[r2SCAN meta-GGA] KBe2Bi2 in I4/mmm, no. 139: volume per atom = 26 Å³ per atom
[r²SCAN+rVV10] tin dioxide in Fd-3m, no. 227: volume per atom = 29 Å³ per atom; vs experiment: SnO2 (P42/mnm): volume 11.97 Å³/atom (diffraction)
[r2SCAN meta-GGA] Mg2SiB6 in P6/mmm, no. 191: absolute reflectance anisotropy between polarizations at 633 nm = 23 points
[r2SCAN meta-GGA] Rb2UWSb2O12 in P2, no. 3: a-axis lattice thermal conductivity at 300 K (r2SCAN, phonon BTE) = 3.24 W/mK, κph(300 K) parallel to b from the Peierls–Boltzmann equation at the r²SCAN level = 2.89 W/mK, c-axis lattice thermal conductivity at 300 K from the Boltzmann transport equation with r2SCAN = 0.68 W/mK, MFP below which phonons contribute 50% of κ_lat at 300 K (r²SCAN, BTE) = 13.4 nm, average lattice thermal conductivity κL at 300 K without isotope scattering (Boltzmann transport equation, r2SCAN) = 2.27 W/mK, relative weight of four-phonon processes in the scattering of heat-conducting phonons at 300 K (r2SCAN Boltzmann transport) = 11.0 %
[DFT (PBEsol)] Sc2SbBr2 in P-3m1, no. 164, wavelength: 555, thickness: 200: lowest of the three principal plasma energies = 0.51 eV, second-largest principal plasma energy ħω_p as a fraction of the largest = 1, reflectivity R(λ = 555 nm) = 21 %, negative of the ratio of the real to the imaginary part of the permittivity at 555 nm = 0.00, CIE 1976 lightness (L*) = 52, a* value = -2
[r2SCAN meta-GGA] BaLa2NbN4F in I4/mcm: G = 64 GPa, Young modulus = 163 GPa
[HSE06, on the structure from r²SCAN, of the electrons alone, at long wavelengths] La2InN3 in Pnma, no. 62: HSE06 refractive index = 2.773, HSE06 birefringence = 0.077
[r²SCAN+rVV10] Rb2HgGe in Cmcm: total magnetic moment per atom = 0.0 Bohr magnetons per atom
[r²SCAN+U] Cu3ScGa2O6 in P-3m1, no. 164: G = 54 GPa, Young modulus = 147 GPa
[r2SCAN meta-GGA] NaBa2Ag(BO3)2 in P2_1/c, no. 14: heat of formation = -2.5 eV atom⁻¹
[r2SCAN meta-GGA] trigonal dititanium carbide in R-3m, no. 166, (10-14) slab: γ_surf = 2.0 J m-2
[HSE06 hybrid DFT] Mg2GaAl3C4 in P-3m1, no. 164: static εr = 22
[r2SCAN meta-GGA] ZnGe3As2 in I-4m2, no. 119, (001) slab: γ_surf = 0.7 J m-2
[r²SCAN+rVV10] ZnAlAsTe in R3m, no. 160: G = 34 GPa, Young modulus = 86 GPa
[r2SCAN meta-GGA] CaHf4TiCo4PtSb6 in P3m1: computed Eg (direct) = 0.81 eV
[r2SCAN meta-GGA] MgAl2SiN4 in Pc, no. 7: electronic dielectric permittivity εel (r2SCAN meta-GGA) = 4.15
[DFT (PBEsol)] Ba2CeTiO6 in Fm-3m: G = 70 GPa, Young modulus = 182 GPa
[r²SCAN+rVV10] RuSb4 in P2_1/c, no. 14: heat of formation = 0.0 eV atom⁻¹
[HSE06, with r²SCAN's spin-orbit correction] Bi2ZrO4F2 in P2_1/c, no. 14: computed band gap energy Eg of the photodiode material = 3.99 eV
[r²SCANh] Cu6Cr3RhMo4O24 in R-3: computed electronic band gap = 1.5 eV
[r2SCAN meta-GGA] Bi8Ni8O23 in Pmn21: heat of formation = -1.1 eV atom⁻¹
[r2SCAN meta-GGA] rutile germanium dioxide: electronic dielectric permittivity εel (r2SCAN meta-GGA) = 4.01; vs experiment: electronic permittivity 4.1 (in the basal plane)
[r2SCAN meta-GGA] BaBeSi in P63/mmc: density ρ = 3.96 g/cm³, decomposition energy ΔEd (compound minus competing phases) = 129 meV per atom, cohesive energy of the solid = 3.73 eV atom⁻¹, N(EF) = 0.33 per eV per atom
[a thermal average over PBEsol's bands (fitted to HSE06's, with spin-orbit coupling)] WMoSe2S2 in P-6m2, no. 187, carriers: holes: valence-band conductivity effective mass based on HSE06 bands = 0.621 m_0